DFT results

Calculations on a barium dopant on a lanthanum site (BaLa) in Zn2Ir2LaB [P4/mmm, No. 123] (1 of 4 replaced) with DFT (r2SCAN) yield a cell parameter a of 4.153 Å, a unit-cell parameter c of 5.796 Å, a doped-site bond distance d_avg, averaged over the 18 nearest neighbours of 3.349 Å and a relative change in mean atomic volume of 1.394 %.

With DFT (r2SCAN), we obtain for CdP2 [Pna21] a cell parameter a of 9.936 Å, a cell parameter along the b axis of 5.432 Å and a unit-cell parameter c of 5.200 Å. In the lab, it shows a = 9.9, b = 5.408, c = 5.171 Å (diffraction, on the paper's own axes).

With hybrid DFT (HSE06), we obtain for a zirconium dopant on a vanadium site (Zr_V) (site 1 of 2) in VInO4-I (1 of 4 replaced) a cell parameter a of 9.961 Å, a cell parameter along the b axis of 10.02 Å, a unit-cell parameter c of 7.060 Å, a doped-site bond distance d_avg, averaged over the 4 nearest neighbours of 2.006 Å and a relative change in mean atomic volume of 2.385 %.

Calculations on a gold dopant on a ruthenium site (AuRu) in Ru12W [Im-3, No. 204] (1 of 24 replaced) with DFT (r2SCAN) yield a cell parameter a of 7.196 Å, a doped-site bond distance d_avg, averaged over the 11 nearest neighbours of 2.737 Å and a relative change in mean atomic volume of 0.918 %.